When the barium uranium antimonide BaUSb3 [I4/mmm] is calculated with PBE, the volume is 34.9 Å³ per atom.
We ran PBE on ordered Cs0.5Rb0.5Au [I41/amd] and found that its volume is 48.3 Å³ per atom.
When Cs3TlTeS [Pmn21] is calculated with optB86b-vdW, the volume is 40.1 Å³ per atom.
We ran PBE on the cesium telluride Cs4Te [Pm-3m] and found that its volume is 88.4 Å³ per atom.
We ran r2SCAN on NaMnTiF6 [P42nm] and found that its volume is 13.0 Å³ per atom.
We ran r2SCAN on ScCrP [Pnma] (no spin) and found that its volume is 14.5 Å³ per atom.
We ran r2SCAN on lutetium(III) oxide [P-4m2] and found that its volume is 14.6 Å³ per atom. As measured, Lu2O3 (I213) has a volume of 14.02 Å³/atom (diffraction).
When the barium vanadium iridium phosphide BaVIr5P2 [P4/mmm] is calculated with PBE, the volume is 17.3 Å³ per atom.
When the potassium manganese telluride KMnTe2 [I-4m2] is calculated with HSE06, the volume is 34.8 Å³ per atom.
When barium hexafluoroplatinate(IV) [R-3] is calculated with r2SCAN, the volume is 14.2 Å³ per atom.
When the yttrium vanadium boride YVB4 [Cmmm] is calculated with r2SCAN, the volume is 10.0 Å³ per atom.
When arsenic(III) fluoride [Pnma] is calculated with r2SCAN+D4, the volume is 15.8 Å³ per atom.
When barium monoferrite [Cc] is calculated with r2SCAN+U, the volume is 17.0 Å³ per atom. Experimentally, BaFe2O4 (Cmc21) has a volume of 15.47 Å³/atom (diffraction).
We ran r2SCAN on ferroelectric CDA and found that its volume is 16.0 Å³ per atom. When it is measured, the volume is 15.72 Å³/atom (diffraction).
We ran r2SCAN on Ir2Cu5Al8 intermetallic [P4/mmm] and found that its volume is 13.7 Å³ per atom.
We ran r2SCAN+U on the lutetium chromium fluoride LuCrF6 [Imma] and found that its volume is 20.0 Å³ per atom.
When the cesium rhodium fluoride CsRhF6 [R-3] is calculated with r2SCAN, the volume is 17.4 Å³ per atom.
We ran r2SCAN on the praseodymium ruthenium phosphide PrRu2P2 [I4/mmm] and found that its volume is 17.3 Å³ per atom.
When the strontium bismuth fluoride SrBiF6 [Cmme] is calculated with r2SCAN, the volume is 15.0 Å³ per atom.
We ran r2SCAN on the calcium uranium oxide CaU2O6 [P-3m1] and found that its volume is 13.1 Å³ per atom.
When CsSc2AsS2 [P-3m1] is calculated with r2SCAN, the volume is 24.2 Å³ per atom.
When the lithium manganese iron oxide LiMnFeO4 [Pmn21] is calculated with r2SCAN+U, the volume is 9.7 Å³ per atom.
We ran r2SCAN+U on the manganese ruthenium oxide MnRu2O6 [P-31m] and found that its volume is 10.7 Å³ per atom.
We ran r2SCAN+rVV10 on cupric chloride [C2/c] and found that its volume is 21.0 Å³ per atom. Experimentally, CuCl2 (C2/m) has a volume of 21.92 Å³/atom (diffraction).
When CoAlSi [I4/mmm] is calculated with r2SCAN, the volume is 13.2 Å³ per atom.
When potassium hexabromostannate(IV) [R-3] is calculated with r2SCAN+rVV10, the volume is 32.0 Å³ per atom.
When the rubidium sodium lithium telluride Rb2NaLiTe2 [Pccm] is calculated with r2SCAN+rVV10, the volume is 34.2 Å³ per atom.
We ran PBE on YRhAl intermetallic [Pnma] and found that its volume is 19.3 Å³ per atom.
When Hf2V3Cr intermetallic [R-3m] is calculated with PBE, the volume is 16.0 Å³ per atom.
When MnPdSn intermetallic [F-43m] is calculated with r2SCAN+rVV10, the volume is 19.6 Å³ per atom.
We ran r2SCAN on the potassium copper chromium fluoride K2CuCrF6 [Fm-3m] and found that its volume is 13.6 Å³ per atom.
When the lithium strontium arsenide Li2SrAs2 [C2/m] is calculated with HSEsol, the volume is 21.1 Å³ per atom.